Q: What does SCAN+rVV10 give for NiRhV<sub>6</sub> in Pm-3?
A: The average DOS within approximately ±0.2 eV of the Fermi level is 0.976 states/eV per atom.

Q: What does vdW-DF-cx give for IrRe3 in Pm-3m?
A: The average DOS within approximately ±0.2 eV of the Fermi level is 0.758 states/eV per atom and the average Fermi velocity is 5.555 10⁵ m/s.

Task: estimate the optB86b-vdW result for LiY<sub>3</sub>Mg<sub>2</sub> in P4/mmm.
Answer: average DOS within approximately ±0.2 eV of the Fermi level 1.212 states/eV per atom

Q: What does LDA (VWN) give for AlPt<sub>2</sub>V in Fm-3m (on the lattice of VNi2Al)?
A: The average DOS within approximately ±0.2 eV of the Fermi level is 1.109 states/eV per atom, the average Fermi velocity is 3.241 10⁵ m/s and the maximum atom-resolved spin moment is 0.000 μB.

Q: What does LAK give for Ga<sub>2</sub>CuTe<sub>4</sub> in P-42m?
A: The average DOS within approximately ±0.2 eV of the Fermi level is 0.487 states/eV per atom.

Task: estimate the hybrid DFT (HSE06) result for Ti<sub>3</sub>Se<sub>2</sub> in I4/mmm (on the lattice of Hf3Se2).
Answer: average DOS within approximately ±0.2 eV of the Fermi level 0.357 states/eV per atom

Task: estimate the hybrid DFT (HSE06) result for NiPdCaP<sub>2</sub> in I-4m2.
Answer: average DOS within approximately ±0.2 eV of the Fermi level 0.312 states/eV per atom, shear modulus (VRH average) 61.15 GPa, E<sub>VRH</sub> 158.1 GPa, c<sub>11</sub> 204.2 GPa, c<sub>12</sub> 66.87 GPa and c<sub>13</sub> 94.20 GPa

Task: estimate the hybrid DFT (HSE06) result for ScNbGe in P4/nmm.
Answer: average DOS within approximately ±0.2 eV of the Fermi level 0.772 states/eV per atom

Q: What does DFT (r2SCAN) give for ZnPd2Cu in Fm-3m (+1.6% biaxial strain in the (110) plane)?
A: The average DOS within approximately ±0.2 eV of the Fermi level is 0.169 states/eV per atom, the average Fermi velocity is 9.874 10⁵ m/s, the strain energy is 5.970 meV/atom and the mean in-plane stress σ<sub>∥</sub> (positive = tensile) is 4.216 GPa.

Task: estimate the vdW-DF3-opt2 result for Ir<sub>3</sub>Ru in Cmmm.
Answer: average DOS within approximately ±0.2 eV of the Fermi level 0.922 states/eV per atom, average Fermi velocity 6.426 10⁵ m/s and total energy with respect to the I4/mmm structure 7.23 meV/atom

Task: estimate the MS1 result for MoNbN<sub>2</sub> in Pmc2<sub>1</sub>.
Answer: average DOS within approximately ±0.2 eV of the Fermi level 0.404 states/eV per atom

Task: estimate the vdW-DF-cx result for Ag3B in P6322.
Answer: average DOS within approximately ±0.2 eV of the Fermi level 0.150 states/eV per atom

Task: estimate the DFT (PBEsol) result for Ba<sub>2</sub>Sb in I4/mmm (-0.5% uniaxial strain along [110]) (remark: doubtful).
Answer: average DOS within approximately ±0.2 eV of the Fermi level 0.693 states/eV per atom

Task: estimate the hybrid DFT (HSE06) result for Ni2AlSi2 in P-3m1.
Answer: average DOS within approximately ±0.2 eV of the Fermi level 0.199 states/eV per atom

Task: estimate the hybrid DFT (HSE06) result for Ca2Ag2Al in Immm.
Answer: average DOS within approximately ±0.2 eV of the Fermi level 0.376 states/eV per atom, shear modulus (VRH average) 23.30 GPa, E<sub>VRH</sub> 59.97 GPa, Poisson's ratio (Hill) 0.287, polycrystalline longitudinal sound velocity 4.231 km/s and transverse acoustic velocity v<sub>T</sub> in polycrystalline form 2.312 km/s

Q: What does PBEsol+SOC give for Sr2Cr3As2O2 in I-4m2?
A: The average DOS within approximately ±0.2 eV of the Fermi level is 0.452 states/eV per atom, the maximum atom-resolved spin moment is 3.093 μB and the largest orbital moment magnitude on any atom is 0.041 μB.
Experiment gives Sr2Cr3As2O2 (I4/mmm) an ordered moment of 2.68 μB (for Cr, neutron powder diffraction).